Computed values

With mBJ+SOC, we obtain for In2PN in P-4m2 a calculated band gap of 0.00 eV.
Calculations on GaAl2Sb3 in P3m1 with HSE06@PBE yield a calculated band gap of 0.94 eV.
With r2SCAN, we obtain for Ba2YInSe5 in Cmc21 (+1% biaxial strain in the (001) plane, other dimensions held) a calculated band gap of 1.59 eV. Experiment gives unstrained Ba2YInSe5 (Cmc21) a band gap of 2.31 eV (powder, diffuse reflectance).
With rev-vdW-DF2, we obtain for NbMo3Se8 in Imm2 a calculated band gap of 0.00 eV.
Calculations on YAlO3 (yttrium monoaluminate) in R32 with HSE06@PBE yield a calculated band gap of 6.04 eV.
Calculations on cubic calcium difluoride (-1% biaxial strain in the (111) plane) with AM05 yield a calculated band gap of 7.41 eV. Measurements on unstrained CaF2 (Fm-3m) find a band gap of 12.0 eV.
With HSE06+D3(BJ), we obtain for RbLiS in P4/nmm a calculated band gap of 4.04 eV.
Calculations on AlGeSiO6 in P2 (on the lattice of GaGeSiO6) with PBEsol yield a calculated band gap of 0.00 eV.
Calculations on Mg3Pb3S5Se in P3m1 with PBEsol yield a calculated band gap of 0.47 eV.
With HSE06@PBE, we obtain for Na2ClBr in P4/mmm a calculated band gap of 4.10 eV.
With HSE06@PBE, we obtain for In3GaO6 in R3 (+1.6% biaxial strain in the (10-10) plane) a calculated band gap of 2.76 eV.
Calculations on Hf4ZrNbN6 in P3m1 (-1.5% biaxial strain in the (0001) plane) with r2SCAN yield a calculated band gap of 0.00 eV.
Calculations on ZrSi5C6 in P3m1 (on the lattice of TiSi5C6) with HSE03 yield a calculated band gap of 1.52 eV.
Calculations on Sr2ZrPbO6 in C2/m with r²SCAN+rVV10 yield a calculated band gap of 2.35 eV.
Calculations on NbMo5N6 in C2/m (-3% uniaxial strain along [001]) with PBEsol yield a calculated band gap of 0.00 eV.
With PBEsol, we obtain for Ti3MoAl8 in Imm2 (+3% biaxial strain in the (001) plane, other dimensions held) a calculated band gap of 0.00 eV.
With B3LYP, we obtain for beta-NaFeO2-type zinc germanium dinitride a calculated band gap of 3.37 eV. When ZnGeN2 (Pna21) is measured, the band gap is 3.4 eV (beta-NaFeO2-type orthorhombic, powder, UV-vis diffuse reflectance).
Calculations on Y2Sc2AlInN6 in P2/m (-4.5% biaxial strain in the (001) plane, other dimensions held) with PBEsol yield a calculated band gap of 0.32 eV.
With PBE+D3(BJ), we obtain for ordered GaTe0.25Se0.5S0.25 in P3m1 (P3m1 order with 0% unlike pairs) a calculated band gap of 0.54 eV.
Calculations on Y3NiAlS7 in P63 (spins ferromagnetic) with HSE06 yield a calculated band gap of 2.53 eV.
Calculations on Cu2O in Pn-3m (at 4 GPa) with GW (G₀W₀@PBE) yield a calculated band gap of 1.20 eV. In the lab, Cu2O (Pn-3m) at ambient pressure shows a band gap of 2.0 eV (0 K).
With HSE06@PBE, we obtain for AlNbO4 in Cmmm (-1% biaxial strain in the (001) plane) a calculated band gap of 3.44 eV.
With r²SCAN0, we obtain for Ce3TiO8 in P4/mmm a calculated band gap of 3.50 eV.
Calculations on calcite-type gallium orthoborate with HSE06@PBE yield a calculated band gap of 6.04 eV.